With PBE, we obtain for thortveitite-type Mn2P2O7 (+1% (100) biaxial strain, out-of-plane dimension fixed) a largest on-site spin moment of 4.517 μ_B.
With RPBE, we obtain for trirutile Ta2CoO6 a largest on-site spin moment of 2.591 μ_B.
Calculations on V2InO5 (vanadium indium oxide) (Pmmn) with r²SCAN yield a largest on-site spin moment of 1.470 μ_B.
Calculations on Nb2FeAlBa4O12 (Amm2) (ε_[010] = +4.5%, uniaxial) with vdW-DF-cx yield a largest on-site spin moment of 3.876 μ_B.
Calculations on NaCrSe2 (sodium chromium selenide) (R-3m) (+3% (0001) biaxial strain, out-of-plane dimension fixed) with PW91 yield a largest on-site spin moment of 3.361 μ_B, an elastic strain energy of 14.62 meV/atom and a mean in-plane stress (negative in compression) of 3.425 GPa. As measured, unstrained NaCrSe2 (R-3m) has an ordered moment of 2.3 μB (for Cr, neutron diffraction).
With PBE, we obtain for Li2MgMn3O8 (lithium magnesium manganese oxide) (R-3m) a largest on-site spin moment of 2.500 μ_B. When Li2MgMn3O8 (cation-ordered cubic spinel, P4332) is measured, the ordered moment is 3 μB (powder, for Mn, 1.8 K, SQUID magnetisation isotherm up to 7 T).
With PBE+U, we obtain for Ag3VF8 (Cmcm) a largest on-site spin moment of 0.960 μ_B.
With PBEsol, we obtain for HfVO4 (hafnium vanadium oxide) (P21212) a largest on-site spin moment of 1.027 μ_B.
Calculations on WVMo2S8 (tungsten vanadium molybdenum sulfide) (P-6m2) with HSEsol yield a largest on-site spin moment of 1.112 μ_B.
With LDA, we obtain for Mn2PbSeTe2 (Imm2) a largest on-site spin moment of 4.156 μ_B.
With PBE, we obtain for ZrV4Ni5Sn5 (R3m) a largest on-site spin moment of 1.120 μ_B.
With PBE+U, we obtain for MnBi2F12 (manganese bismuth fluoride) (I-42d) a largest on-site spin moment of 4.650 μ_B.
With r²SCAN, we obtain for MnCdGeO5 (C2/c) a largest on-site spin moment of 2.910 μ_B.
With PBEsol, we obtain for CdMnTe2 (Pm) a largest on-site spin moment of 4.128 μ_B.
Calculations on Mn2Na2AsSb (P4mm) with LDA yield a largest on-site spin moment of 3.889 μ_B.
With PBE+U, we obtain for Eu2SrCl6 (P42/mnm) a largest on-site spin moment of 6.740 μ_B.
With PBEsol, we obtain for GdLuO3 (P3m1) (on the lattice of GdScO3) a largest on-site spin moment of 6.767 μ_B.
Calculations on Ba2TiMnO6 (barium titanium manganese oxide) (Fm-3m) with PBEsol+U (remark: not the ground state) yield a largest on-site spin moment of 2.786 μ_B.
Calculations on the Ru-Co-Ni compound RuCoNi (I4mm) with PBEsol (remark: doubtful) yield a largest on-site spin moment of 0.861 μ_B.
With PBE+U, we obtain for Gd2Rh5CoB2 (gadolinium rhodium cobalt boride) (P4/mbm) a largest on-site spin moment of 6.910 μ_B.
With PBE+U, we obtain for Li2HgV3O8 (lithium mercury vanadium oxide) (P-1) a largest on-site spin moment of 1.930 μ_B.
With HSE06, we obtain for Pb2SbVO6 (Pmm2) a largest on-site spin moment of 1.010 μ_B.
With WC, we obtain for goethite (HFeO2) (+3% (010) biaxial strain) a largest on-site spin moment of 3.637 μ_B. As measured, unstrained HFeO2 (goethite, Pnma) has an ordered moment of 3.8 μB (for Fe).
Calculations on Mn2BiCl (manganese bismuth chloride) (P3m1) with PBE yield a largest on-site spin moment of 4.102 μ_B.
With HSE06, we obtain for Hf2TiWO8 (hafnium titanium tungsten oxide) (Pmmm) (ε_[100] = +2.4%, uniaxial) a largest on-site spin moment of 1.703 μ_B.
Calculations on a sheet of VSe2 (vanadium selenide) (at the lattice parameters of NbSe2) with LDA yield a largest on-site spin moment of 0.252 μ_B.
With PBE+U, we obtain for Mn2Cu3NiO6 (manganese copper nickel oxide) (C2/m) a largest on-site spin moment of 3.830 μ_B.
Calculations on Mn4Se3Te (Pmm2) (-2.4% uniaxial strain along [100]) with PBE yield a largest on-site spin moment of 3.914 μ_B, an elastic strain energy of 2.948 meV/atom and a uniaxial stress (+ tensile, − compressive) of -1.807 GPa.
Calculations on CuCrS2 (copper chromium sulfide) (R3m) with HSE06 yield a largest on-site spin moment of 3.056 μ_B. When it is measured, the ordered moment is 2.37 μB (for Cr, by neutron diffraction).
Calculations on Hf2TiVO8 (hafnium titanium vanadium oxide) (P2/m) with PBE yield a largest on-site spin moment of 0.999 μ_B.
Calculations on EuZn2Ge2 (europium zinc germanide) (P4/nmm) (+4.5% (110) biaxial strain, out-of-plane dimension fixed) with PBEsol yield a largest on-site spin moment of 6.569 μ_B, an elastic strain energy of 35.40 meV/atom and a mean in-plane stress (negative in compression) of 6.095 GPa.
Calculations on MnSi2O5 (C2/c) (magnetic moments reversed on every other (001) plane) with PBEsol+U yield a largest on-site spin moment of 4.636 μ_B.